Calculated properties

Within DFT-r2SCAN, the WTiO4 (100) surface (space group I-4m2, #119) (3.9 Å film) is found to have a density of states within about 0.2 eV of the Fermi level of 0.457 states/eV per atom.

Within r²SCAN+D3(BJ), the V(O)^{0} defect (site 3 of 4) in Sc2TaNbO8 (space group P2, #3) (24-atom cell) is found to have a theoretical widest gap near the Fermi level of 3.133 eV and a theoretical gap between filled and empty levels of 0.859 eV.

Within DFT-PBE, Ba2ZnBi2 (space group Ibam, #72) is found to have a volume of 38.8 Å³ per atom. Measurements on Ba2ZnBi2 (Ibam) find a volume of 36.96 Å³/atom (200 K, diffraction).

the Mo2As2O (0001) surface (space group R-3m, #166) (12.6 Å film) was studied in DFT-PBE, where its density of states within about 0.2 eV of the Fermi level equals 0.832 states/eV per atom.

Within DFT-r2SCAN, the α-quartz germanium oxide (0001) surface (5.7 Å film) is found to have a surface energy of 1.91 J/m².

The C(i)^{0} defect in nickel (Ni) (27-atom cell, from the pure elements) was studied in MACE-MPA-0 (machine-learned potential), where its formation energy equals 0.53 eV.

PtCu3 (space group Pm-3m) was studied in DFT-r2SCAN (remark: doubtful), where its mean Fermi velocity equals 5.616 10⁵ m/s.

the rock-salt silver(I) chloride (001) surface (space group Fm-3m, #225) (8.4 Å film) was studied in DFT (LDA), where its electron affinity equals 5.14 eV. In experiments on AgCl (Fm-3m), the electron affinity is 3 eV.